Computed values

[GGA-PBE] NbCu (No. 194), (10-10)-oriented surface, 6.9 Å thick layer: average DOS within approximately ±0.2 eV of the Fermi level = 0.553 states/eV per atom
[SCAN] LaCu3Ni2 (No. 65) (remark: doubtful: it includes the strain energy of another functional's geometry): energy relative to the composition-weighted average of LaNi5 and LaCu5 in their P6/mmm forms = -27.89 meV atom⁻¹
[PET-OMat-S (machine-learned potential)] HfTi5N6 (No. 12), neutral H interstitial, 24-atom supercell, elemental reference states: E_form = 2.0 eV
[GGA-PBE] RuIr (No. 166), (11-20)-oriented surface, 8.0 Å thick layer (remark: doubtful: it includes the strain energy of another functional's geometry): E_surf = 2.9 J/m^2
[PBE+D3(BJ)] copper silver sulfide (AgCuS) (No. 63), (010)-oriented surface, 6.8 Å thick layer: ionization energy = 5.0 eV
[SCAN] K2Ag2TiTe4 (No. 132): directional harmonic mean hole mass ⟨1/m_h*⟩⁻¹ = 0.421 mₑ
[r²SCAN] CaZnF4 (No. 123): average volume per atom = 12 Å^3/atom [measured: CaZnF4 (I41/a): volume 13.00 Å³/atom (diffraction)]
[GLLB-SC] thallium gallium ditelluride (TlGaTe2) (No. 140), (100)-oriented surface, 12.5 Å thick layer: computed electronic band gap = 1.7 eV [measured: bulk TlGaTe2 (I4/mcm): band gap 1.2 eV (indirect)]
[GGA-PBEsol] Ga2NAs (No. 156), neutral N monovacancy, supercell of 36 atoms (remark: doubtful: a label or description may not fit the structure that was computed): average DOS within approximately ±0.4 eV of the Fermi level = 0.163 states/eV per atom
[GGA-PBE] lutetium orthoniobate (LuNbO4) (No. 13): minimum distance between any two atoms = 1.867 Å
[GGA-PBEsol] B2 CoAl (Pm-3m), (110) surface, 4.0 Å film: E_surf = 2.5 J/m^2
[SCAN] HfTa2Ge4Si2 (No. 3) (remark: doubtful: it includes the strain energy of another functional's geometry): ΔH_f = -0.4 eV atom⁻¹
[GGA-PBEsol] TiSi4C5 (No. 160), N on the C site (site 4 of 5), with 6.67% nitrogen: length of lattice vector a = 3.093 Å, length of lattice vector c = 38.98 Å, mean dopant–neighbour distance over the 4 closest atoms = 1.940 Å, ΔV_atom/V_atom = -0.623 %
[HSE06@PBE] α-PbO2-type germanium(IV) oxide (No. 60), (100)-oriented surface, 6.6 Å thick layer: ionization energy = 9.8 eV
[LDA] Ra, (110) film, about 11 Å thick: average DOS within approximately ±0.2 eV of the Fermi level = 0.968 states/eV per atom
[GGA-PBE] MgCdS2 (R-3m), neutral Mg-on-Cd antisite, 28-atom cell, from the pure elements: E_form = -1.9 eV